Simulation summary

Ba₃ZrTi₂O₉ in Amm2, biaxially strained by +0.5% in the (001) plane | rigid-ion Morse (force field) | atomic volume 13.6 Å³/atom
ordered Sn₂.₅Si₀.₅C₂ in Cm | r2SCAN | atomic volume 18.0 Å³/atom
delta-molybdenum mononitride in P6₃mc, at p = 15 GPa | r2SCAN | atomic volume 9.7 Å³/atom; vs measured: MoN (P63mc) at ambient pressure: volume = 10.01 Å³/atom (diffraction)
WIrO4 in Cmmm, +1% biaxial strain in the (100) plane | PBEsol | atomic volume 11.2 Å³/atom